DFT results

r²SCAN run on CdZnIn4O8 [F-43m], +0.75% uniaxial strain along [001] finished: mass density = 6.751 g/cm3, average nearest-neighbour interatomic distance = 2.131 angstrom, shortest center-to-vertex distance in the Cd coordination polyhedron = 2.175 angstrom, longest Cd bond length in the first coordination shell = 2.175 angstrom, mean lateral strain ε_lat = -0.282 %
GGA-PBEsol run on Ba2YAg3O6 [P4/mmm] finished: mass density = 6.470 g/cm3, average nearest-neighbour interatomic distance = 2.206 angstrom, a-axis lattice constant = 4.039 angstrom, unit-cell edge length c = 12.32 angstrom, ⟨d_NN⟩ (Y site, 8-fold coordination) = 2.452 angstrom
GGA-PBEsol run on ZrAs2 (zirconium diarsenide) [Pnma] finished: mass density = 7.150 g/cm3, average nearest-neighbour interatomic distance = 2.711 angstrom, a-axis lattice constant = 6.769 angstrom, cell length b = 3.668 angstrom, unit-cell edge length c = 9.020 angstrom, average distance from the As site to its first coordination shell = 2.790 angstrom [observed: a = 6.802, b = 3.689, c = 9.031 Å (orthorhombic Pnma, Pnma setting, powder X-ray diffraction, on the paper's own axes)]
r²SCAN run on ZrTaSi [Ima2] finished: mass density = 9.475 g/cm3, average nearest-neighbour interatomic distance = 2.670 angstrom, a-axis lattice constant = 5.176 angstrom, cell length b = 6.379 angstrom, unit-cell edge length c = 6.374 angstrom, ⟨d_NN⟩ (Zr site, 15-fold coordination) = 3.111 angstrom
GGA-PBEsol run on NaCrO2 (sodium chromite) [C2/m] finished: mass density = 4.428 g/cm3, average nearest-neighbour interatomic distance = 2.086 angstrom, a-axis lattice constant = 5.047 angstrom, cell length b = 2.982 angstrom, unit-cell edge length c = 5.607 angstrom, β angle of the conventional unit cell = 108.0 deg
GGA-PBE run on Pb2HfTiO6 [P4mm] finished: mass density = 8.807 g/cm3, average nearest-neighbour interatomic distance = 2.058 angstrom, a-axis lattice constant = 5.685 angstrom, unit-cell edge length c = 4.298 angstrom, ⟨d_NN⟩ (Hf site, 5-fold coordination) = 2.068 angstrom
GGA-PBEsol run on CoPd3 [P4/mmm], at 16 GPa finished: mass density = 12.30 g/cm3, average nearest-neighbour interatomic distance = 2.553 angstrom, shortest center-to-vertex distance in the Pd coordination polyhedron = 2.527 angstrom, longest Pd bond length in the first coordination shell = 3.719 angstrom, relative volume change = -7.773 %
GGA-PBEsol run on SnCd5O6 [P31m] finished: mass density = 6.602 g/cm3, average nearest-neighbour interatomic distance = 2.138 angstrom, a-axis lattice constant = 6.253 angstrom, unit-cell edge length c = 5.771 angstrom, ⟨d_NN⟩ (Sn site, 4-fold coordination) = 2.067 angstrom
r²SCAN run on PtCo2NiSi8 [C2/m] finished: mass density = 6.185 g/cm3, average nearest-neighbour interatomic distance = 2.301 angstrom, a-axis lattice constant = 12.76 angstrom, cell length b = 3.809 angstrom, unit-cell edge length c = 6.673 angstrom, β angle of the conventional unit cell = 99.17 deg
r²SCAN run on InCl (indium(I) chloride) [Cmcm] finished: mass density = 4.242 g/cm3, average nearest-neighbour interatomic distance = 2.819 angstrom, a-axis lattice constant = 4.291 angstrom, unit-cell edge length c = 4.445 angstrom, ⟨d_NN⟩ (Cl site, 5-fold coordination) = 3.084 angstrom [observed: density = 4.07 g/cm³ (α (red, orthorhombic))]
GGA-PBEsol run on ordered Ga1.5Al0.5O3 [R32], R32 order with 50% unlike pairs finished: mass density = 5.839 g/cm3, average nearest-neighbour interatomic distance = 1.915 angstrom, a-axis lattice constant = 4.950 angstrom, unit-cell edge length c = 26.71 angstrom
GGA-PBE run on HfTa3C2As2 [P3m1] finished: mass density = 12.51 g/cm3, average nearest-neighbour interatomic distance = 2.398 angstrom, a-axis lattice constant = 3.206 angstrom, unit-cell edge length c = 13.35 angstrom, ⟨d_NN⟩ (As site, 6-fold coordination) = 2.676 angstrom
GGA-PBEsol run on BaAg2PAs [I4mm] finished: mass density = 7.047 g/cm3, average nearest-neighbour interatomic distance = 2.708 angstrom, a-axis lattice constant = 4.472 angstrom, unit-cell edge length c = 10.81 angstrom, ⟨d_NN⟩ (Ag site, 4-fold coordination) = 2.671 angstrom
GGA-PBE run on NbAs (niobium arsenide) [P-6m2] finished: mass density = 7.865 g/cm3, average nearest-neighbour interatomic distance = 2.637 angstrom, a-axis lattice constant = 3.425 angstrom, unit-cell edge length c = 3.488 angstrom, ⟨d_NN⟩ (As site, 6-fold coordination) = 2.637 angstrom [observed: NbAs (tetragonal, I41md): density = 7.93 g/cm³]
GGA-PBE run on HfSiO4 (hafnium silicate) [I4_1md] finished: mass density = 7.137 g/cm3, average nearest-neighbour interatomic distance = 1.820 angstrom, a-axis lattice constant = 6.471 angstrom, unit-cell edge length c = 6.014 angstrom, ⟨d_NN⟩ (Hf site, 6-fold coordination) = 2.075 angstrom [observed: HfSiO4 (zircon type (hafnon), I41/amd): density = 6.97 g/cm³ (synthetic)]
GGA-PBEsol run on TaV3Si3Ge [Pmm2] finished: mass density = 7.400 g/cm3, average nearest-neighbour interatomic distance = 2.481 angstrom, a-axis lattice constant = 3.326 angstrom, cell length b = 4.394 angstrom, unit-cell edge length c = 7.534 angstrom, ⟨d_NN⟩ (V site, 12-fold coordination) = 2.711 angstrom
GGA-PBEsol run on AlNb3 [R-3m] finished: mass density = 7.471 g/cm3, average nearest-neighbour interatomic distance = 2.730 angstrom, a-axis lattice constant = 9.285 angstrom, unit-cell edge length c = 2.730 angstrom, ⟨d_NN⟩ (Nb site, 8-fold coordination) = 2.805 angstrom [observed: AlNb3 (A15, Pm-3n): density = 7.3 g/cm³]
DFT-LDA run on B4Si [R-3m] finished: mass density = 2.669 g/cm3, average nearest-neighbour interatomic distance = 1.825 angstrom, a-axis lattice constant = 6.136 angstrom, unit-cell edge length c = 12.25 angstrom, average distance from the Si site to its first coordination shell = 2.083 angstrom [observed: density = 2400 kg/m³, a = 6.35, c = 12.69 Å (boron-carbide type, 300 K, X-ray diffraction)]
GGA-PBE run on Hf2TiS6 [Immm] finished: mass density = 5.711 g/cm3, average nearest-neighbour interatomic distance = 2.588 angstrom, a-axis lattice constant = 4.590 angstrom, cell length b = 6.188 angstrom, unit-cell edge length c = 12.23 angstrom, ⟨d_NN⟩ (S site, 10-fold coordination) = 2.915 angstrom
GGA-PBEsol run on Na2KBiF6 [Fm-3m] finished: mass density = 3.294 g/cm3, average nearest-neighbour interatomic distance = 2.470 angstrom, a-axis lattice constant = 9.370 angstrom, ⟨d_NN⟩ (Bi site, 6-fold coordination) = 2.231 angstrom
r²SCAN run on ordered ZnTe0.75Se0.25 [P-43m] finished: mass density = 5.549 g/cm3, average nearest-neighbour interatomic distance = 2.552 angstrom, a-axis lattice constant = 6.004 angstrom, ⟨d_NN⟩ (Zn site, 4-fold coordination) = 2.601 angstrom
PBE+D3(BJ) run on PbHgSe2 [R3m] finished: mass density = 7.339 g/cm3, average nearest-neighbour interatomic distance = 2.722 angstrom, a-axis lattice constant = 4.343 angstrom, unit-cell edge length c = 23.52 angstrom, ⟨d_NN⟩ (Se site, 3-fold coordination) = 2.722 angstrom
GGA-PBEsol run on alpha-silicon nitride [P31c] finished: mass density = 3.159 g/cm3, average nearest-neighbour interatomic distance = 1.732 angstrom, a-axis lattice constant = 7.774 angstrom, unit-cell edge length c = 5.635 angstrom, ⟨d_NN⟩ (Si site, 4-fold coordination) = 1.740 angstrom [observed: density = 3.18 g/cm³ (α hexagonal, theoretical density), a = 7.8 Å (α, hexagonal)]
r²SCAN run on BaTiTe3 [P6_3/mmc] finished: mass density = 5.786 g/cm3, average nearest-neighbour interatomic distance = 2.990 angstrom, a-axis lattice constant = 7.687 angstrom, unit-cell edge length c = 6.370 angstrom, ⟨d_NN⟩ (Te site, 2-fold coordination) = 2.777 angstrom